Relaxed structures from a DFT study of interstitial N in PbS (Fm-3m)

They can include metastable forms and reference structures, such as a clean host or a free molecule. Learned potentials proposed many of the starting structures, and made any amorphous part.

A periodic cell (NPb27S27, charge -3), relaxed in r2SCAN+rVV10 with forces of up to 0.17 eV/Å left:
55
Lattice="8.9129 0 -8.9129 0 8.9129 -8.9129 8.9129 8.9129 0" pbc="T T T"
S 11.66 11.691 -15.084
S 15.083 15.076 -15.093
S 8.934 8.898 -14.866
Pb 14.681 12.117 -14.672
Pb 12.076 14.66 -14.664
N 13.374 13.375 -13.359
Pb 14.682 14.653 -12.052
Pb 12.062 12.118 -12.047
S 8.942 5.919 -11.895
Pb 11.869 5.961 -11.866
S 5.915 8.939 -11.911
Pb 8.91 8.911 -11.9
S 11.87 8.899 -11.877
Pb 5.954 11.866 -11.868
S 8.851 11.856 -11.891
S 15.092 11.683 -11.658
S 11.644 15.083 -11.657
S 11.877 5.931 -8.95
S 5.941 11.854 -8.974
S 8.914 2.938 -8.916
Pb 5.941 2.963 -8.861
Pb 2.969 5.939 -8.855
S 5.933 5.92 -8.886
Pb 8.915 5.922 -8.911
S 2.962 8.9 -8.895
Pb 5.926 8.909 -8.915
S 8.911 8.893 -8.915
Pb 11.899 8.915 -8.908
S 14.86 8.894 -8.939
Pb 8.916 11.88 -8.908
S 8.907 14.839 -8.917
Pb 8.913 17.816 -8.916
S 11.886 11.862 -8.848
Pb 5.958 5.963 -5.96
S 5.952 8.897 -5.957
Pb 11.873 11.87 -5.953
Pb 5.934 0.054 -5.938
S 5.946 2.98 -5.942
Pb 8.867 2.967 -5.939
Pb 0.057 5.938 -5.947
S 8.876 5.927 -5.946
S 2.977 5.958 -5.931
Pb 2.987 8.893 -5.93
Pb 8.916 8.912 -5.926
S 11.905 8.953 -5.921
S 8.976 11.861 -5.943
Pb 2.979 0.06 -2.977
Pb 0.057 2.962 -2.972
S 2.97 2.983 -2.974
S 5.924 5.949 -2.991
Pb 8.855 5.939 -2.964
Pb 5.929 8.886 -2.984
S 8.889 8.895 -2.969
Pb 2.978 2.966 -0.051
Pb 5.948 5.937 -0.057

A periodic cell (NPb27S27, charge -1), relaxed in r2SCAN+rVV10 with forces of up to 0.13 eV/Å left:
55
Lattice="8.9129 0 -8.9129 0 8.9129 -8.9129 8.9129 8.9129 0" pbc="T T T"
Pb 11.948 11.937 -17.811
N 12.491 12.433 -15.566
Pb 14.744 11.951 -15.01
Pb 11.895 14.679 -14.97
S 8.918 8.842 -14.763
S 14.905 14.902 -14.84
S 11.507 11.544 -14.51
Pb 14.78 8.933 -11.959
Pb 8.87 8.907 -11.921
S 14.85 11.913 -11.854
Pb 14.807 14.855 -11.939
S 8.934 5.938 -11.819
S 5.964 8.927 -11.848
S 11.903 8.89 -11.792
S 8.9 11.878 -11.772
S 11.93 14.872 -11.802
Pb 11.858 11.889 -11.741
Pb 5.906 8.915 -8.963
S 6.084 11.928 -8.957
Pb 8.91 0.026 -8.924
Pb 8.888 5.931 -8.933
S 6.012 5.979 -8.904
S 11.963 6.044 -8.909
Pb 11.841 8.916 -8.915
S 14.936 8.938 -8.897
Pb 8.912 11.881 -8.919
Pb 14.841 11.889 -8.945
S 8.976 14.894 -8.863
Pb 11.863 14.857 -8.938
S 9.005 3.008 -8.786
S 3.045 8.933 -8.834
S 8.964 8.922 -8.828
S 11.976 11.925 -8.831
Pb 5.894 5.929 -5.992
Pb 2.93 8.76 -5.994
Pb 8.857 8.894 -5.958
Pb 14.768 8.901 -5.985
Pb 8.871 14.82 -5.967
S 5.82 2.962 -5.923
Pb 8.738 2.96 -5.944
S 2.982 5.844 -5.881
S 8.89 5.922 -5.899
S 11.922 8.834 -5.867
S 5.952 8.885 -5.922
Pb 11.816 11.812 -5.931
S 8.903 11.858 -5.845
S 2.972 2.973 -3.03
Pb 5.87 2.966 -3.028
Pb 2.918 5.904 -3.012
Pb 8.884 5.924 -3.023
S 5.981 5.971 -2.955
Pb 11.823 8.897 -3.028
Pb 8.875 11.869 -3.012
S 8.933 8.903 -2.889
Pb 5.941 5.978 -0.073

A periodic cell (NPb27S27, charge +1), relaxed in r2SCAN+rVV10 with forces of up to 0.17 eV/Å left:
55
Lattice="8.9129 0 -8.9129 0 8.9129 -8.9129 8.9129 8.9129 0" pbc="T T T"
N 12.35 11.226 -15.461
Pb 5.993 8.913 -14.869
S 9.034 8.978 -14.89
S 14.78 14.875 -14.868
S 11.592 12.287 -14.471
S 11.909 8.999 -12.007
S 8.933 5.958 -11.912
Pb 11.876 5.954 -11.899
Pb 2.984 8.908 -11.884
S 5.951 8.899 -11.902
Pb 8.931 8.932 -11.941
S 8.896 11.902 -11.873
S 14.838 11.858 -11.861
Pb 14.851 14.816 -11.928
S 11.883 14.88 -11.878
Pb 11.936 11.895 -11.672
Pb 8.904 5.906 -8.961
S 3.012 8.848 -8.976
Pb 5.99 8.858 -8.989
Pb 11.881 8.891 -8.992
Pb 11.862 14.841 -8.977
S 8.97 2.951 -8.895
S 5.964 5.914 -8.922
S 8.959 8.901 -8.943
S 14.871 8.888 -8.907
Pb 2.978 11.772 -8.94
S 5.999 11.844 -8.93
Pb 8.884 11.878 -8.947
Pb 14.876 11.863 -8.935
S 8.946 14.845 -8.916
S 11.914 5.888 -8.834
S 11.934 11.852 -8.81
Pb 8.753 3.005 -5.973
Pb 5.948 5.93 -5.969
S 8.888 5.992 -5.954
Pb 11.92 6.15 -6.011
Pb 2.997 8.905 -6.049
S 6 8.88 -5.956
Pb 8.875 8.928 -5.985
S 11.951 8.979 -6.009
Pb 5.863 11.774 -6.039
Pb 8.869 14.852 -5.99
Pb 2.93 3.015 -5.923
S 5.839 2.989 -5.931
S 2.931 5.937 -5.918
S 8.902 11.911 -5.938
S 2.952 2.985 -3.005
Pb 5.951 2.966 -2.989
S 5.932 5.933 -2.977
Pb 8.906 5.928 -3.017
Pb 5.969 8.908 -2.987
S 8.938 8.938 -2.997
Pb 8.91 11.897 -3.012
Pb 8.894 8.904 -0.05
Pb 5.948 5.914 -0.039

A periodic cell (NPb27S27, charge +1, atomic moments summing to 1.4 μB), relaxed in r2SCAN+rVV10 with forces of up to 0.44 eV/Å left:
55
Lattice="8.9129 0 -8.9129 0 8.9129 -8.9129 8.9129 8.9129 0" pbc="T T T"
N 12.435 11.318 -15.453
S 8.96 8.98 -14.877
S 14.82 14.823 -14.868
Pb 17.789 14.867 -14.897
S 11.515 12.239 -14.512
S 8.95 5.944 -11.898
S 5.972 8.905 -11.897
Pb 8.918 8.916 -11.934
S 11.924 8.97 -11.913
Pb 5.951 11.874 -11.9
S 8.946 11.894 -11.89
S 14.855 11.87 -11.892
Pb 14.846 14.842 -11.934
S 11.911 14.877 -11.88
Pb 11.912 11.868 -11.656
Pb 8.909 5.928 -8.959
Pb 5.975 8.859 -8.988
Pb 11.868 8.881 -8.975
Pb 3.012 11.822 -8.993
Pb 8.895 11.869 -8.963
Pb 14.874 11.865 -8.967
Pb 11.867 14.856 -8.962
S 8.934 2.956 -8.888
S 5.968 5.919 -8.918
S 11.917 5.889 -8.86
S 2.999 8.856 -8.938
S 8.942 8.905 -8.922
S 14.866 8.906 -8.91
S 5.966 11.865 -8.931
S 8.941 14.842 -8.909
S 11.895 11.843 -8.836
Pb 8.658 2.956 -6.01
Pb 5.935 5.945 -5.978
Pb 11.889 6.187 -6
Pb 3.004 8.871 -6.03
S 5.978 8.876 -5.951
Pb 8.882 8.9 -5.984
Pb 14.861 8.888 -5.975
S 11.915 9.005 -5.96
Pb 5.987 11.822 -6.023
S 5.85 2.95 -5.942
Pb 2.932 3.012 -5.936
S 2.973 5.965 -5.929
S 8.924 5.976 -5.947
S 8.899 11.916 -5.945
S 2.996 2.996 -2.983
S 5.965 5.931 -2.976
Pb 8.911 5.929 -3.023
Pb 2.962 5.958 -2.994
Pb 5.952 8.887 -2.999
S 8.948 8.93 -2.986
Pb 11.877 8.903 -2.987
Pb 8.906 11.883 -3.003
Pb 8.89 8.884 -0.061
Pb 5.945 5.932 -0.049

A periodic cell (NPb27S27, charge +3), relaxed in r2SCAN+rVV10 with forces of up to 0.28 eV/Å left:
55
Lattice="8.9129 0 -8.9129 0 8.9129 -8.9129 8.9129 8.9129 0" pbc="T T T"
N 12.287 11.269 -15.33
S 8.963 9.01 -14.911
S 14.751 14.805 -14.876
Pb 8.94 5.977 -14.824
Pb 6.015 8.877 -14.819
S 11.425 12.221 -14.421
S 8.937 5.907 -11.964
S 11.872 9.065 -12.007
S 8.943 11.9 -11.976
Pb 8.937 2.98 -11.867
S 5.912 8.928 -11.919
Pb 8.956 8.941 -11.882
S 14.836 11.874 -11.87
Pb 8.962 14.874 -11.852
S 11.88 14.909 -11.923
Pb 6.024 5.961 -11.828
Pb 11.945 5.972 -11.795
Pb 3.016 8.91 -11.808
Pb 5.986 11.899 -11.824
Pb 11.981 11.869 -11.628
S 8.89 8.926 -8.96
S 8.881 14.828 -8.952
Pb 5.969 2.977 -8.915
S 8.866 2.957 -8.938
S 5.877 5.912 -8.932
S 11.837 5.89 -8.867
Pb 3.004 5.957 -8.896
Pb 8.939 5.958 -8.888
S 2.93 8.892 -8.942
Pb 6.01 8.872 -8.911
Pb 11.896 8.868 -8.923
S 14.785 8.921 -8.911
Pb 3.012 11.82 -8.93
S 5.872 11.849 -8.897
Pb 8.88 11.883 -8.92
S 11.808 11.853 -8.864
Pb 5.984 14.847 -8.881
Pb 8.909 17.794 -8.924
Pb 8.646 2.962 -5.993
S 2.929 5.915 -5.962
S 8.883 5.929 -5.995
Pb 3.046 8.845 -5.965
S 5.926 8.883 -5.96
S 11.888 8.988 -6
S 8.891 11.912 -5.983
S 5.86 2.94 -5.913
Pb 2.954 3.015 -5.898
Pb 6.001 5.974 -5.893
Pb 11.943 6.18 -5.886
Pb 8.889 8.915 -5.936
Pb 5.986 11.842 -5.939
S 2.966 3.042 -3.001
S 5.914 5.925 -3.009
S 8.905 8.949 -3.04
Pb 6.002 8.886 -2.912

A periodic cell (NPb27S27, charge -2, atomic moments summing to 0.7 μB), relaxed in r2SCAN+rVV10 with forces of up to 0.10 eV/Å left:
55
Lattice="8.9129 0 -8.9129 0 8.9129 -8.9129 8.9129 8.9129 0" pbc="T T T"
S 15.08 15.095 -15.102
S 11.74 11.679 -14.996
S 8.944 8.909 -14.862
Pb 14.724 12.083 -14.712
Pb 12.07 14.754 -14.671
N 13.393 13.362 -13.347
Pb 12.027 12.082 -12.017
Pb 14.711 14.759 -12.032
S 8.869 5.93 -11.903
Pb 11.858 5.95 -11.853
S 5.898 8.857 -11.931
Pb 8.922 8.921 -11.896
S 11.861 8.904 -11.869
Pb 5.947 11.863 -11.875
S 8.832 11.862 -11.887
S 15.001 11.659 -11.742
S 11.637 15.096 -11.661
S 5.925 5.931 -8.957
S 14.852 8.905 -8.952
S 5.942 11.863 -8.995
S 8.912 2.944 -8.916
Pb 5.935 2.967 -8.88
Pb 8.923 5.931 -8.905
S 11.881 5.94 -8.88
S 2.964 8.911 -8.882
Pb 5.931 8.922 -8.904
S 8.911 8.895 -8.917
Pb 11.901 8.917 -8.916
Pb 8.915 11.888 -8.911
S 8.907 14.836 -8.921
Pb 8.912 17.814 -8.911
Pb 2.97 5.942 -8.848
S 11.877 11.869 -8.836
Pb 5.96 0.063 -5.962
S 5.969 3.009 -5.976
Pb 5.972 5.952 -5.968
S 5.957 8.905 -5.965
Pb 8.886 2.966 -5.932
Pb 0.063 5.942 -5.945
S 3.021 5.895 -5.892
S 8.948 5.936 -5.944
Pb 2.986 8.863 -5.926
Pb 8.91 8.918 -5.927
S 11.922 8.863 -5.904
S 8.989 11.869 -5.948
Pb 11.879 11.865 -5.949
Pb 2.956 0.067 -2.951
Pb 0.035 2.967 -2.978
S 5.87 5.886 -3.042
Pb 8.848 5.941 -2.96
Pb 5.929 8.857 -2.983
S 8.875 8.905 -2.973
S 2.94 3.012 -2.943
Pb 5.952 5.943 -0.064
Pb 2.984 2.969 -0.027

A periodic cell (NPb27S27, atomic moments summing to 0.7 μB), relaxed in r2SCAN+rVV10 with forces of up to 0.29 eV/Å left:
55
Lattice="8.9129 0 -8.9129 0 8.9129 -8.9129 8.9129 8.9129 0" pbc="T T T"
N 12.415 12.475 -15.481
Pb 14.775 11.978 -14.965
S 8.918 8.853 -14.786
S 14.924 14.898 -14.831
S 11.522 11.487 -14.493
Pb 8.865 8.906 -11.921
Pb 14.793 8.927 -11.942
S 11.93 14.832 -11.881
Pb 14.826 14.851 -11.92
S 8.947 5.929 -11.839
S 5.967 8.923 -11.843
S 11.904 8.897 -11.809
S 8.918 11.867 -11.8
S 14.852 11.912 -11.838
Pb 11.879 11.869 -11.682
Pb 8.87 5.932 -8.951
Pb 5.907 8.919 -8.957
Pb 11.853 14.856 -8.976
Pb 11.91 3.056 -8.92
S 5.989 5.973 -8.876
S 11.958 6.022 -8.935
Pb 11.838 8.913 -8.946
S 14.918 8.939 -8.877
Pb 17.796 8.926 -8.943
S 6.036 11.93 -8.917
Pb 8.884 11.878 -8.931
Pb 14.842 11.889 -8.941
S 8.973 14.882 -8.875
S 8.994 3.001 -8.817
S 8.957 8.924 -8.846
S 3.029 8.952 -8.819
S 11.957 11.915 -8.809
Pb 11.894 5.906 -6.066
Pb 8.708 2.944 -5.96
Pb 5.926 5.937 -5.974
Pb 2.934 8.683 -6.014
Pb 8.839 8.895 -5.97
Pb 14.796 8.911 -5.981
Pb 8.861 14.827 -5.973
S 5.831 2.956 -5.907
S 3.038 5.855 -5.926
S 8.996 5.885 -5.915
S 5.912 8.9 -5.912
S 11.893 8.876 -5.873
Pb 11.819 11.818 -5.918
S 8.9 11.86 -5.873
S 2.971 2.981 -2.983
Pb 5.897 2.965 -3.002
Pb 2.926 5.917 -3
Pb 8.894 5.909 -3.021
Pb 11.838 8.888 -3.014
Pb 8.874 11.863 -3.005
S 5.98 5.963 -2.95
S 8.948 8.899 -2.916
Pb 5.954 5.979 -0.078

A periodic cell (NPb27S27, charge +2, atomic moments summing to 0.7 μB), relaxed in r2SCAN+rVV10 with forces of up to 0.50 eV/Å left:
55
Lattice="8.9129 0 -8.9129 0 8.9129 -8.9129 8.9129 8.9129 0" pbc="T T T"
N 12.357 11.27 -15.394
S 9.014 9.004 -14.888
S 14.787 14.822 -14.86
Pb 14.889 17.804 -14.873
S 11.508 12.272 -14.479
S 11.92 9.003 -11.976
S 8.962 5.936 -11.92
Pb 2.984 8.899 -11.877
S 5.966 8.918 -11.902
Pb 8.928 8.921 -11.938
Pb 5.968 11.877 -11.882
S 8.96 11.897 -11.908
S 14.863 11.871 -11.881
Pb 14.86 14.849 -11.911
S 11.912 14.87 -11.895
Pb 11.94 11.886 -11.645
Pb 8.895 5.932 -8.966
Pb 5.97 8.863 -8.981
Pb 11.871 8.875 -8.987
Pb 2.997 11.796 -8.978
Pb 8.878 11.873 -8.97
Pb 14.865 11.867 -8.954
Pb 11.862 14.858 -8.98
S 8.927 2.955 -8.908
S 5.952 5.912 -8.906
S 2.987 8.863 -8.949
S 8.942 8.915 -8.935
S 14.851 8.913 -8.895
S 5.953 11.859 -8.917
S 8.936 14.835 -8.922
S 11.903 5.875 -8.844
S 11.879 11.85 -8.827
Pb 8.663 2.975 -6.022
Pb 5.961 5.946 -5.966
S 8.926 5.972 -5.964
Pb 11.906 6.198 -6.005
Pb 3.013 8.858 -6.035
Pb 8.868 8.901 -5.991
S 11.927 9.001 -5.986
Pb 5.972 11.805 -6.014
S 8.907 11.909 -5.962
Pb 8.871 14.856 -5.989
Pb 2.935 3.012 -5.933
S 5.85 2.959 -5.931
S 2.96 5.92 -5.93
S 5.972 8.883 -5.947
S 3.004 2.988 -2.994
S 5.961 5.924 -2.976
Pb 8.914 5.937 -3.023
Pb 2.976 5.957 -2.984
Pb 5.975 8.888 -2.977
S 8.955 8.94 -3.003
Pb 8.919 11.888 -3.018
Pb 8.879 8.883 -0.066
Pb 5.941 5.928 -0.042

A periodic cell (NPb27S27, charge +2, atomic moments summing to 0.6 μB), relaxed in r2SCAN+rVV10 with forces of up to 0.52 eV/Å left:
55
Lattice="8.9129 0 -8.9129 0 8.9129 -8.9129 8.9129 8.9129 0" pbc="T T T"
S 8.9 8.861 -14.904
S 14.845 14.855 -14.905
Pb 8.911 5.943 -14.806
Pb 11.893 8.91 -14.824
S 11.879 11.893 -14.811
Pb 14.86 11.889 -14.826
Pb 11.886 14.871 -14.819
Pb 8.947 11.862 -14.713
S 14.834 11.893 -11.973
S 8.854 5.925 -11.883
Pb 11.856 5.944 -11.886
S 5.893 8.919 -11.911
Pb 8.889 8.88 -11.92
S 11.816 8.918 -11.869
Pb 14.812 8.915 -11.915
S 8.884 11.864 -11.922
Pb 11.889 11.886 -11.87
S 11.816 14.843 -11.879
Pb 14.794 14.884 -11.942
N 8.207 3.664 -9.07
S 14.89 9.007 -8.954
S 6.033 11.937 -9.022
Pb 14.732 11.992 -8.966
S 9.321 2.553 -8.879
S 11.743 5.855 -8.916
Pb 2.966 5.984 -8.9
S 5.862 6.011 -8.947
Pb 8.823 6.037 -8.937
Pb 14.784 5.969 -8.941
S 2.879 8.946 -8.912
Pb 5.877 8.917 -8.927
S 8.874 8.943 -8.931
Pb 11.897 8.924 -8.89
Pb 8.936 11.834 -8.894
S 11.776 11.884 -8.873
S 8.829 14.757 -8.939
Pb 8.828 17.54 -8.922
Pb 3.245 11.922 -8.827
S 5.96 2.983 -6.045
S 2.952 5.937 -5.959
S 8.901 5.885 -6.015
S 5.941 8.928 -5.992
S 11.859 8.928 -5.967
Pb 3.031 2.976 -5.906
Pb 5.93 5.954 -5.941
Pb 8.918 8.873 -5.914
Pb 14.846 8.918 -5.943
S 8.903 11.838 -5.937
Pb 8.89 11.87 -3.115
Pb 5.895 2.971 -3.019
S 5.893 5.938 -2.987
Pb 8.874 5.933 -3.039
S 8.847 8.886 -2.961
Pb 2.94 0.02 -2.95
S 2.917 2.975 -2.943

A periodic cell (NPb27S27, charge +1, atomic moments summing to 1.4 μB), relaxed in r2SCAN+rVV10 with forces of up to 0.40 eV/Å left:
55
Lattice="8.9129 0 -8.9129 0 8.9129 -8.9129 8.9129 8.9129 0" pbc="T T T"
Pb 11.942 11.927 -17.774
Pb 8.976 8.967 -17.724
S 14.842 14.855 -14.869
S 8.853 8.87 -14.818
S 11.873 11.897 -14.838
S 8.895 5.922 -11.9
S 5.92 8.876 -11.906
Pb 8.868 8.882 -11.942
S 11.815 8.949 -11.876
Pb 14.634 8.907 -11.915
S 8.92 11.821 -11.899
S 14.874 11.825 -11.896
Pb 11.928 11.919 -11.864
Pb 8.92 14.633 -11.876
Pb 14.831 14.819 -11.895
S 11.837 14.907 -11.865
Pb 8.973 3.062 -11.811
Pb 3.066 8.964 -11.81
S 14.974 8.933 -8.976
S 9.011 8.997 -9.026
S 8.944 14.954 -8.97
Pb 5.971 2.99 -8.911
S 8.938 3.073 -8.913
Pb 8.932 5.937 -8.89
Pb 3.005 5.962 -8.893
S 5.975 5.96 -8.942
S 11.913 5.975 -8.902
S 3.083 8.942 -8.887
Pb 5.926 8.917 -8.912
Pb 11.921 8.937 -8.906
S 5.973 11.895 -8.928
Pb 8.95 11.933 -8.898
S 11.908 11.915 -8.903
Pb 8.929 8.946 -6.214
S 5.935 2.959 -5.961
Pb 8.925 2.985 -5.963
Pb 5.943 5.94 -5.953
Pb 2.979 8.928 -5.978
S 5.874 8.904 -5.953
Pb 14.845 8.912 -5.985
Pb 8.908 14.84 -5.962
Pb 2.987 2.996 -5.923
S 8.89 5.894 -5.943
S 2.948 5.97 -5.923
Pb 11.87 5.962 -5.918
S 11.803 8.938 -5.896
S 8.909 11.818 -5.944
Pb 5.956 11.878 -5.927
S 8.603 8.599 -3.354
S 2.984 3.024 -2.956
Pb 5.928 2.977 -2.97
Pb 2.99 5.926 -2.965
S 5.924 5.905 -2.997
N 9.427 9.471 -2.3
Pb 5.966 5.957 -0.012

A periodic cell (NPb27S27, charge -1), relaxed in r2SCAN+rVV10 with forces of up to 0.14 eV/Å left:
55
Lattice="8.9129 0 -8.9129 0 8.9129 -8.9129 8.9129 8.9129 0" pbc="T T T"
Pb 14.881 14.827 -17.77
S 11.807 11.948 -14.95
S 8.868 8.953 -14.924
S 14.813 14.842 -14.895
Pb 8.947 5.992 -14.804
Pb 8.936 11.907 -14.816
Pb 14.861 11.877 -14.806
S 11.431 9.18 -12.268
S 11.773 14.879 -11.975
Pb 8.941 3.002 -11.852
S 8.769 5.974 -11.9
S 5.79 8.861 -11.902
Pb 8.665 8.927 -11.858
S 14.762 11.842 -11.939
S 8.803 11.954 -11.949
Pb 11.889 11.999 -11.865
Pb 14.826 14.851 -11.856
Pb 11.961 6.18 -11.805
Pb 14.828 8.872 -11.781
N 12.569 8.46 -11.239
S 8.825 2.967 -8.966
S 2.884 8.892 -9.025
S 8.826 8.899 -8.962
Pb 11.971 8.872 -8.973
S 5.866 11.844 -8.959
S 11.805 11.876 -8.993
Pb 8.908 0.011 -8.91
Pb 5.951 2.969 -8.871
S 5.872 5.896 -8.945
S 11.81 5.872 -8.948
Pb 2.966 5.95 -8.916
Pb 8.913 5.955 -8.898
Pb 5.943 8.904 -8.894
Pb 8.949 11.88 -8.899
S 8.835 14.84 -8.935
S 14.852 8.853 -8.846
S 2.935 5.973 -6.058
Pb 2.966 8.939 -6.134
S 5.875 2.967 -5.997
S 8.851 5.972 -5.989
S 5.887 8.899 -5.967
S 8.843 11.913 -6.002
Pb 5.92 0.007 -5.927
Pb 2.989 2.999 -5.904
Pb 5.941 5.951 -5.91
Pb 11.885 5.987 -5.931
Pb 8.908 8.95 -5.914
S 11.86 8.955 -5.933
S 2.896 3.047 -3.035
S 5.896 5.846 -3.008
Pb 8.913 5.982 -2.955
S 8.942 8.965 -3.01
Pb 11.823 8.977 -3.017
Pb 5.91 2.977 -2.934
Pb 2.98 2.985 -0.012

A periodic cell (NPb27S27, charge +1, atomic moments summing to 1.3 μB), relaxed in r2SCAN+rVV10 with forces of up to 0.55 eV/Å left:
55
Lattice="8.9129 0 -8.9129 0 8.9129 -8.9129 8.9129 8.9129 0" pbc="T T T"
Pb 11.873 9.053 -14.862
S 11.868 11.849 -14.855
Pb 5.941 8.904 -14.842
S 8.927 8.857 -14.831
Pb 8.879 11.816 -14.84
Pb 17.686 14.809 -14.778
S 14.791 14.856 -14.823
S 11.835 14.813 -11.985
S 5.904 8.886 -11.867
Pb 8.87 8.898 -11.866
S 11.844 8.861 -11.92
Pb 14.823 8.899 -11.857
Pb 5.911 11.844 -11.856
Pb 11.845 11.813 -11.876
S 8.885 11.863 -11.875
S 14.817 11.857 -11.858
S 8.85 5.915 -11.839
Pb 11.806 5.899 -11.756
Pb 17.768 11.828 -11.848
Pb 8.843 14.822 -11.843
Pb 14.818 14.833 -11.838
Pb 11.772 14.808 -9.197
S 8.873 2.939 -8.898
S 5.869 5.925 -8.86
Pb 8.847 5.912 -8.89
S 11.831 5.928 -8.869
Pb 14.812 5.924 -8.887
S 2.93 8.905 -8.939
Pb 5.902 8.879 -8.901
S 8.878 8.882 -8.894
Pb 11.846 8.903 -8.934
S 14.811 8.887 -8.881
Pb 17.781 8.891 -8.901
Pb 8.859 11.839 -8.906
S 5.9 11.869 -8.882
S 11.838 11.866 -8.919
Pb 14.807 11.873 -8.893
S 8.892 14.822 -8.892
S 3.328 6.047 -6.339
Pb 11.888 5.923 -5.97
S 11.883 8.961 -5.965
S 5.929 2.966 -5.913
Pb 6.194 5.908 -5.857
S 8.982 5.886 -5.916
S 5.946 8.925 -5.916
Pb 8.882 8.907 -5.931
Pb 11.852 11.739 -5.934
S 8.894 11.824 -5.927
Pb 5.941 11.851 -5.928
N 2.242 5.758 -5.216
S 2.938 2.925 -2.972
S 5.892 5.913 -2.973
S 8.88 8.877 -2.954
Pb 11.85 8.919 -2.961
Pb 2.931 2.929 -0.024

A periodic cell (NPb27S27, charge +1, atomic moments summing to 1.4 μB), relaxed in r2SCAN+rVV10 with forces of up to 0.40 eV/Å left:
55
Lattice="8.9129 0 -8.9129 0 8.9129 -8.9129 8.9129 8.9129 0" pbc="T T T"
Pb 11.656 8.931 -14.853
Pb 17.813 14.867 -14.862
S 11.971 11.84 -14.803
Pb 14.881 11.969 -14.825
S 14.908 14.803 -14.804
S 8.867 8.987 -14.74
Pb 8.938 8.945 -11.866
S 12.032 8.948 -11.918
S 6.054 8.977 -11.946
Pb 11.882 11.901 -11.886
Pb 14.849 14.858 -11.895
Pb 8.946 3.047 -11.847
S 8.998 6.005 -11.796
Pb 14.949 8.994 -11.797
S 8.988 11.925 -11.803
S 14.945 11.958 -11.803
S 11.975 14.891 -11.846
Pb 5.945 8.928 -9.149
Pb 11.846 8.917 -8.954
Pb 8.92 0.014 -8.906
Pb 11.868 2.982 -8.931
S 5.989 5.909 -8.86
Pb 8.878 5.974 -8.904
S 11.94 5.963 -8.857
S 3.001 8.923 -8.889
S 14.87 8.89 -8.858
Pb 8.905 11.904 -8.911
S 11.934 11.88 -8.864
Pb 14.834 11.902 -8.939
Pb 11.854 14.859 -8.944
S 8.965 2.999 -8.818
S 8.885 8.956 -8.763
S 5.997 11.831 -8.832
S 8.955 14.89 -8.823
S 5.622 8.621 -6.279
Pb 5.923 5.718 -5.971
Pb 11.832 5.945 -5.975
Pb 14.825 8.877 -5.978
Pb 11.863 11.902 -5.958
S 6.013 2.9 -5.878
Pb 8.919 3.014 -5.933
S 3.033 5.915 -5.898
S 11.956 8.892 -5.933
Pb 9.011 8.997 -5.857
S 9.001 11.969 -5.855
S 8.928 6.027 -5.848
N 6.606 9.413 -5.3
Pb 2.979 0.017 -2.964
Pb 5.945 3.011 -2.97
Pb 2.975 5.971 -3.002
S 6.033 6.02 -2.963
Pb 8.917 5.954 -2.966
S 3.064 2.998 -2.922
S 9.037 8.973 -2.846
Pb 5.907 5.942 -0.049

A periodic cell (NPb27S27, charge -1), relaxed in r2SCAN+rVV10 with forces of up to 0.13 eV/Å left:
55
Lattice="8.9129 0 -8.9129 0 8.9129 -8.9129 8.9129 8.9129 0" pbc="T T T"
S 8.894 8.863 -14.857
Pb 11.82 8.895 -14.899
S 11.84 11.891 -14.841
S 14.849 14.777 -14.791
Pb 5.853 8.885 -14.69
Pb 11.788 5.935 -11.952
S 11.789 8.959 -11.96
Pb 11.767 11.899 -11.972
S 8.918 5.937 -11.875
Pb 8.835 8.891 -11.915
Pb 14.694 8.932 -11.858
S 8.902 11.889 -11.906
Pb 17.735 11.864 -11.94
S 14.84 11.956 -11.891
Pb 14.762 14.83 -11.89
S 11.875 14.887 -11.866
S 5.921 8.941 -11.789
N 14.099 9.348 -9.622
Pb 8.798 5.906 -8.979
Pb 0.135 8.892 -8.979
Pb 11.865 8.937 -9.028
Pb 14.69 11.626 -9.047
Pb 8.827 11.837 -8.965
Pb 11.844 14.837 -8.971
S 8.98 2.938 -8.94
S 5.938 5.871 -8.881
S 11.888 5.965 -8.893
Pb 5.924 8.845 -8.9
S 8.815 8.861 -8.935
S 3.029 8.953 -8.915
S 5.972 11.873 -8.854
S 11.851 11.967 -8.902
S 8.947 14.783 -8.895
S 15.215 8.682 -8.529
Pb 8.789 2.916 -6.041
Pb 5.847 5.905 -6.023
Pb 11.798 5.944 -6.021
S 5.903 8.856 -6.003
Pb 8.831 8.878 -5.988
Pb 5.858 11.834 -5.998
Pb 11.801 11.87 -6.001
Pb 8.808 14.827 -6.021
S 5.894 2.936 -5.853
S 2.96 5.938 -5.913
S 8.902 5.902 -5.927
S 11.873 8.922 -5.937
S 8.891 11.846 -5.938
S 2.951 3.01 -2.963
Pb 5.857 2.966 -2.994
Pb 8.796 5.942 -3.022
S 8.896 8.918 -2.971
Pb 11.801 8.914 -3.023
S 5.931 5.957 -2.935
Pb 2.919 2.97 -0.054
Pb 5.865 5.855 -0.043
